Q: What does GGA-PBEsol give for RbNaAuBi [Ama2]?
A: The volume is 32.7 Å³/atom.

Task: estimate the HSE result for NaBiHf2O6 [Imm2] (-1% strain applied along the [001] axis).
Answer: volume 13.2 Å³/atom

Task: estimate the r2SCAN+D3(BJ) result for GaCl2I [C2/m] (at 3 GPa).
Answer: volume 28.0 Å³/atom

Q: What does r²SCAN give for LiZrSe2 [P-3m1] (+0.75% strain applied along the [0001] axis)?
A: The volume is 20.3 Å³/atom.

Q: What does GGA-PBEsol give for Sr4IrRu [P4/mmm]?
A: The volume is 30.2 Å³/atom.

Q: What does r²SCAN give for CdIn4P4Se [R3m]?
A: The volume is 26.3 Å³/atom.

Task: estimate the BEEF-vdW result for Ni2InAuSn2 [P-4m2].
Answer: volume 20.0 Å³/atom

Q: What does r²SCAN give for BeZn5S4Te2 [Cm]?
A: The volume is 21.4 Å³/atom.

Q: What does HISS give for Ta5Pd2 [I4/mmm]?
A: The volume is 17.0 Å³/atom.

Q: What does GGA-PBEsol give for GaSn3C3N [Pm]?
A: The volume is 14.8 Å³/atom.

Q: What does optB88-vdW give for BaSWO6 [P3]?
A: The volume is 15.6 Å³/atom.

Q: What does EAM (force field) give for TaW2Ti [C2/m]?
A: The volume is 16.7 Å³/atom.

Q: What does r2SCAN+D3(BJ) give for 3R-MoS2 [R3m] (+1% strain applied along the [1-100] axis)?
A: The volume is 17.9 Å³/atom.
Experiment gives unstrained MoS2 (R3m) a volume of 17.73 Å³/atom (diffraction).

Task: estimate the r2SCAN+SOC result for TaNbN2 [Pmm2].
Answer: volume 10.8 Å³/atom

Q: What does PET-OMAD-S (machine-learned potential) give for Pd3PtAl8 [Pm-3m]?
A: The volume is 17.0 Å³/atom.

Q: What does rVV10 give for TaF4 [I4/mmm] (remark: doubtful: it relaxed to a cell whose proportions differ from the given one's by over 8%)?
A: The volume is 13.2 Å³/atom.